First-principles data

Formula	Space group	System	experiment	Method	Remark	Calculated band gap [eV]
CdCu₂S₂SnTe₂	Fmm2	-	-	HSE06 hybrid DFT	-	0.55
ZnGa2GeN4	I-42m	on the lattice of ZnAl2GeN4	unstrained ZnGa2GeN4 (alloy, P63mc): band gap = 3.02 eV	PBEsol+D3(BJ)	-	1.99
MgZrNi2	Fm-3m	-	-	SCAN	-	0.00
C₂SV₄Zn	P-6m2	-	-	HSE06 hybrid DFT	-	0.00
ScBi2SbS6	P1	+2.4% uniaxial strain along [001]	-	HSE06 hybrid DFT	-	2.41
MoS₂Se₆W₃	P3m1	+1.5% isotropic strain within the (0001) plane	-	optPBE-vdW	-	0.31
Ga2Al2BAs5	R3m	+1.5% biaxial strain in the (10-10) plane	-	r²SCAN+rVV10	-	0.33
rock salt LaN	Fm-3m	-	-	HSE06 hybrid DFT	-	0.82
L10 PdCu	P4/mmm	-	PdCu (Pm-3m): band gap = 0 eV (metallic, no gap)	HISS+SOC	-	0.00
AuCu	C2/m	-	-	HSEsol	-	0.00
Ga₂S₃SeTl₂	Cm	-	-	HSE06 hybrid DFT	-	2.17
L12 Pd₃V	-	+0.75% [111] uniaxial strain	-	HISS	not the ground state	0.00
Cu₃Mg₂Nb	P4/mmm	-	-	HSE06 hybrid DFT	-	0.00
KLaRbTe₄Y	P2/m	under biaxial strain of +1.6% in the (001) plane, other dimensions fixed	-	HSE06 hybrid DFT	-	2.24
CuLa₃Se₇Sn	P6₃	under biaxial strain of +2.4% in the (0001) plane, other dimensions fixed	-	HISS	-	2.69
BrInO₄Sb₂	P4/mmm	-	-	GW (G0W0 from PBE)	-	1.91
ClF₂Na₃	P-3m1	-	-	HSE06 hybrid DFT	-	5.36
SrInP	P3m1	-	-	DFT (PBEsol)	-	0.53
C₃N₄Si	Pm	-	-	HISS	-	3.34
PbCrF6	R-3	on the lattice of CaCrF6	-	vdW-DF-C09	-	0.00
RbYS2	P63/mmc	+2.25% biaxial strain in the (10-10) plane, other dimensions held	RbYS2 (R-3m): band gap = 4.04 eV (doped, band edge in photoluminescence excitation)	r²SCAN50+SOC	-	5.84
Al₂InP₃	P6₃22	-3.6% isotropic strain within the (10-10) plane	-	PBEsol+D3(BJ)	-	0.00
SiGe	P21	-	Si0.5Ge0.5 (alloy, amorphous): optical gap = 1.45 eV (film, hydrogenated a-Si,Ge:H, about 50 at.% Ge, glow discharge, Tauc plot)	r2SCAN meta-GGA	-	1.14
HfS₃Se₃Zr₂	P1	-	-	HISS	-	1.67